Within DFT-r2SCAN, HfWSi [Pnma] is found to have a volume of 16.4 Å³ per atom.
The (01-12) surface of PbMgO3 [R3c] was studied in DFT-r2SCAN (remark: may be polar), where its surface energy equals 1.48 J/m².
Within the study of doping limits (r2SCAN, against HSE06's band edges), Bi2Ti4O11 [C2/m] is found to have a n-type doping limit below the conduction-band bottom of 0.60 eV and a p-type doping limit above the valence-band top of 1.50 eV.
Within DFT-r2SCAN, LiNbO3-type ZnTiO3 is found to have a formation energy of -2.63 eV per atom. Measurements on ZnTiO3 (R-3) find a formation enthalpy of -309.1 kcal/mol (298 K).
Within r2SCAN+rVV10, CaLaMgTaO6(010) [Pc] is found to have a semilocal electron affinity of 2.21 eV and a semilocal ionisation energy of 6.92 eV.
Within r2SCAN+rVV10, a neutral Sb vacancy in RhSb2 [P21/c] is found to have an energy of a vacancy of the most electronegative element of 3.21 eV and a change of the net moment by a vacancy of 0.00 μB.
Ba16Co15TiO48 [P-1] was studied in r2SCAN+U, where its volume equals 13.4 Å³ per atom.
Within DFT-r2SCAN, Ti2Co3Sn2 [R3m] is found to have a density of 7.98 g/cm³, an energy above competing phases of 23 meV/atom, a cohesive energy of 4.64 eV/atom and a states at Fermi level of 0.67 per eV per atom.
Mg2Sn2AsP3 [C2] was studied in r2SCAN+rVV10 (remark: no self-trapped carrier was found), where its hole self-trapping energy equals 0.00 eV.
chalcopyrite ZnGeP2 [I-42d] was studied in HSEsol, where its net magnetic moment equals 0.00 μB per atom.
Within G0W0 with spin-orbit coupling, Ag2AlBSe4 [I-4] is found to have a computed band gap of 2.60 eV.
Within DFT-HSE06, Mn(IO3)2 [P21] is found to have a largest atomic moment of 4.25 μB, a magnetisation of 0.00 T and a lead of parallel spins over the best other order of -3 meV per magnetic atom. In the lab, it shows an ordered moment of 4.47 μB (for Mn, 1.6 K, neutron powder diffraction).
Within r2SCAN+rVV10, ZnZrB4C16N16 [P-3m1] is found to have a formation energy of 0.16 eV per atom.
Ag13Zn2 [C2/m] was studied in DFT-r2SCAN, where its formation energy equals -0.01 eV per atom.
Within DFT-HSE06, La2OSe2 [P21/c] is found to have a volume of 24.6 Å³ per atom.
A neutral In vacancy in IrIn3 [Pnma] was studied in DFT-r2SCAN, where its change of the net moment by a vacancy equals 0.00 μB.